Calculated properties

Compound  Symmetry  Case  Method  Remark  Result  measured
BeO  P42/mnm  +2% biaxial strain in the (110) plane  Tersoff (force field)  -  average volume per atom 8.2 Å^3/atom  unstrained BeO (P42/mnm): volume = 6.97 Å³/atom (diffraction)
MgLa2SnO6  R-3  -  GGA-PBEsol  -  min. optical phonon freq. at Γ (imag. as negative) -51.02 cm-1  -
Hf₄N  Pm3̄m  -  TM  -  average volume per atom 17.9 Å^3/atom  -
TaRe₂S₅Se  P3m1  -  rVV10  without LO-TO splitting  highest Γ-point phonon frequency 375 cm-1  -
MgPb₄S₅  R3m  -  LDA  -  computed bandgap energy 0.66 eV  -
NbW4Mo  C2/m  at 4 GPa  GGA-PBEsol  -  average volume per atom 15.7 Å^3/atom  -
Sc₂PbSnO₆  R3  -  HSE06  -  computed minimum direct band gap 3.578 eV  -
hcp Au  P63/mmc  +1% uniaxial strain along [11-20], other dimensions held  SevenNet-0 (machine-learned potential)  -  E_strained − E_unstrained 0.811 meV/atom; uniaxial stress (+ tensile, − compressive) 1.404 GPa  -